Compound & Symmetry & System & observed & Functional & Computed E$_g$^dir [eV] \\
\hline
SrGe$_4$O$_9$ & C2 & - & - & r2SCAN+rVV10 & 3.881 \\
CdF$_2$ & P3m1 & - & CdF2 (Fm-3m): smallest direct gap 8.7 eV & DD-r2SCANH & 7.413 \\
BaHfAs$_2$O$_8$ & C2/m & - & - & LDA & 4.126 \\
Sr$_4$Au$_4$As$_3$P & Imm2 & -0.5% (001) biaxial strain & - & MS-B86bl & 0.420 \\
CdI2-type HfS$_2$ & - & +3.6% axial strain in the [1$\bar{1}$00] direction & - & HSE06+D3(BJ) & 2.551 \\
Sr2CaO3 & P-3m1 & +1% biaxial strain in the (0001) plane & - & HSE06 & 5.038 \\
Zn2GeTe4 & I-42m & - & - & r2SCAN & 1.266 \\
K$_2$AuCuSe$_2$ & C2/m & - & - & DSH & 3.446 \\
CuAu-type CuGaS$_2$ & - & - & CuGaS2 (chalcopyrite, I-42d): band gap 2.38 eV (298 K) & GW (G0W0@r2SCAN) & 1.326 \\
SrGa2O4 & P21 & - & - & DD-r2SCANH & 6.422 \\
AgCuAl2Te4 & I-4 & +3% biaxial strain in the (100) plane, other dimensions held & - & CAM-B3LYP & 4.223 \\
Mg$_6$SeTe$_5$ & R3 & - & - & r2SCAN+D3(BJ) & 2.959 \\